Compound, Space group, Functional, Formation energy per atom [eV atom⁻¹], measured
YC, Fm-3m, r2SCAN meta-GGA, -0.08, -
Ni4AlSi3, R3, r2SCAN meta-GGA, -0.49, -
TiSn9O20, C2/m, HSE06 hybrid DFT, -1.82, -
Cd2TeSe, P-4m2, r2SCAN+rVV10, -0.61, -
NaZn4Sb3, P63/mmc, DFT (PBEsol), -0.08, -
PbIn2Te2Se2, Cccm, r2SCAN+rVV10, -0.53, -
Ti8C4N3, C2/m, DFT (PBEsol), -1.33, -
AgGaTeSe, I212121, r2SCAN+rVV10, -0.40, -
InAlSb2, P-4m2, r2SCAN+rVV10, -0.21, -
Ag5InSn, C2/c, r2SCAN meta-GGA, 0.01, -
Sr4As2O, I4/mmm, DFT (PBEsol), -1.65, -
Tl3AgTe2, P21/c, r2SCAN+rVV10, -0.29, "formation enthalpy -147.3 kJ/mol (298 K, EMF)"